When Ta2NbN3 (space group P-62c, No. 190) is calculated with r2SCAN (remark: without LO-TO splitting), the highest zone-center phonon frequency is 685 cm-1.

When C4F12P2 (space group P-1, No. 2) (under 1.5 GPa) is calculated with r2SCAN+D3(BJ) (remark: doubtful), the lattice constant a is 4.849 Å, the lattice constant b is 6.480 Å, the lattice constant c is 7.774 Å and the change in volume is -9.721 %. In the lab, C4F12P2 (P-1) shows a = 5.297, b = 6.816, c = 8.028 Å (173 K, X-ray structure determination, on the paper's own axes).

We ran PBEsol on BeZn2Se3 (space group P3m1, No. 156) and found that its lowest optical phonon at the zone centre (negative if imaginary) is 49.89 cm⁻¹, its mean lattice thermal conductivity at 300 K is 16.83 W/(m K), its lattice thermal conductivity across the c axis at 300 K is 17.88 W/(m K), its lattice thermal conductivity along the c axis at 300 K is 14.73 W/(m K) and its mean lattice thermal conductivity at 300 K with a single isotope of each element is 17.85 W/(m K).

When Cs3K2AuSb2 (space group R-3m, No. 166) ((0001)-plane biaxial strain: +1.2%) is calculated with optB88-vdW, the calculated smallest direct gap is 1.292 eV.

When CaIrO3-type magnesium metagermanate is calculated with DD-RSH-CAM, the calculated band gap is 6.5 eV. When MgGeO3 (Pbca) is measured, the optical gap is 5.68 eV (polycrystal, 295 K, diffuse reflectance).

We ran r2SCAN on Fe2P-type barium iodide and found that its lattice constant a is 9.223 Å, its lattice constant c is 5.220 Å, its density is 5.067 g/cm³ and its mean distance to the nearest neighbour is 3.577 Å. In experiments on it, a = 9.147, c = 5.173 Å (anti-Fe2P type, powder, high-pressure form). In experiments on BaI2 (orthorhombic, Pnma), the density is 5.15 g/cm³ (298 K).

We ran HSEsol on LaCu2Sn3 (space group P6/mmm, No. 191) and found that its volume is 22 Å³/atom.

When LuScGe2 (space group Amm2, No. 38) is calculated with r2SCAN, the phonon-limited resistivity at 300 K is 24 μΩ cm.

When YGe3 (space group Cmcm, No. 63) ((010)-plane biaxial strain: +2.4%) is calculated with r2SCAN, the lowest optical phonon at the zone centre (negative if imaginary) is 11.56 cm⁻¹.

When Y2HfGa5 (space group I4mm, No. 107) is calculated with PBEsol, the calculated band gap is 0.0 eV.

We ran BEEF-vdW on CoPt5Fe2 (space group I4/mmm, No. 139) and found that its volume is 15 Å³/atom.

We ran PBEsol on WPt2In (space group P4/mmm) and found that its lowest optical phonon at the zone centre (negative if imaginary) is 71.09 cm⁻¹.

When CoP2O6 (space group P-31m) is calculated with EV93 (remark: not the ground state), the calculated band gap is 1.0 eV.

When LuScO2 (space group R-3m) is calculated with PBEsol, the lattice constant a is 3.451 Å, the lattice constant c is 18.13 Å, the density is 6.709 g/cm³ and the mean distance to the nearest neighbour is 2.063 Å.

We ran r2SCAN+D3(BJ) on In3GaSe2S2 (space group R3m, No. 160) (remark: without LO-TO splitting) and found that its highest zone-center phonon frequency is 292 cm-1.

When Mg3HfZr2Ni6 (space group Immm, No. 71) is calculated with r2SCAN, the volume is 15 Å³/atom.

We ran r2SCAN on K3Ag3Sb2 (space group R-3m, No. 166) (remark: without LO-TO splitting) and found that its highest zone-center phonon frequency is 200 cm-1.

We ran r2SCAN+D3(BJ) on In3AsS2Se4 (space group Cm) and found that its formation energy is -0.6 eV/atom.

When Al2RuCu (space group Fm-3m, No. 225) (with the lattice vectors of Ti2RuCu) is calculated with LDA (remark: without LO-TO splitting), the highest zone-center phonon frequency is 291 cm-1.

We ran MS2 on zinc telluride ((111)-plane biaxial strain: +0.75%) and found that its volume is 28 Å³/atom. When unstrained ZnTe (F-43m) is measured, the volume is 28.08 Å³/atom (diffraction).

We ran PET-OMAD-S (machine-learned potential) on KAlS3 (space group Cmc21, No. 36) and found that its formation energy is -0.8 eV/atom.

When Mg2Zn3Al (space group R-3m, No. 166) ((0001)-plane biaxial strain: +0.8%) is calculated with HSE06, the volume is 17 Å³/atom.

We ran r2SCAN+D3(BJ)-ATM on Zn2SnGe2O8 (space group C2/m) (remark: doubtful: it includes the strain energy of another functional's geometry) and found that its energy of mixing from Zn2Ge3O8 and Zn2Sn3O8 in the C2/m structure is 28.96 meV/atom.

When Ti4SnN2O (space group P-6m2, No. 187) is calculated with WC (remark: doubtful: it includes the strain energy of another functional's geometry), the formation energy is -1.7 eV/atom.